Computed values

We ran optB88-vdW on the neutral point defect V_{Sb} in La5Sb3Br [P63/mcm, No. 193] (pure-element reservoirs, 36-atom supercell) (remark: doubtful: it includes the strain energy of another functional's geometry) and found that its formation enthalpy is 4.1 eV.

When the (11-20) ordered CdS0.2Se0.2Te0.6 surface [R3m, No. 160] (slab thickness = 8.9 Å) is calculated with PBEsol, the calculated energy band gap is 1.4 eV.

We ran LDA on Ti2NiSi2 [P4/mbm] and found that its DOS within ~0.4 eV of EF is 0.599 states/eV per atom.

We ran PBEsol on a neutral Pd vacancy in La3PdGe3 [Imm2] (35-atom cell) and found that its DOS within ~0.4 eV of EF is 0.792 states/eV per atom.

We ran HSE06 on In5GaP3As3 [Pm, No. 6] and found that its calculated largest eigenvalue gap in the neighborhood of the Fermi level is 0.805 eV and its calculated energy of the lowest unoccupied state relative to the highest occupied state is 0.805 eV.

When La3Ni7Cu2 [C2/m, No. 12] is calculated with HISS, the DOS within ~0.4 eV of EF is 0.391 states/eV per atom.

We ran r2SCAN+rVV10 on the (001) NaCdAs surface [Pnma, No. 62] (slab thickness = 8.0 Å) and found that its E_vac − E_CBM is 2.9 eV.

We ran LDA on BiTeCl [P63mc, No. 186] and found that its average electron effective mass is 0.20 mₑ. Experimentally, BiTeCl (P63mc) has an electron mass of 0.191 m_e (doped, in the basal plane, Shubnikov-de Haas oscillations).

We ran optPBE-vdW on CaMg4Ag2 [P42/mnm, No. 136] and found that its DOS within ~0.4 eV of EF is 0.420 states/eV per atom.

We ran PBEsol on a neutral Ca interstitial in Ca5P3H [P63/mcm] (36-atom cell, from the pure elements) and found that its formation enthalpy is 3.1 eV.

We ran HSE06 on the (100) Si4C3Ge surface [Pmn21, No. 31] (slab thickness = 8.0 Å) and found that its E_vac − E_CBM is 4.4 eV.

We ran HSE06 on the (11-20) HfNbCS surface [P-6m2, No. 187] (slab thickness = 5.0 Å) and found that its calculated energy band gap is 0.0 eV.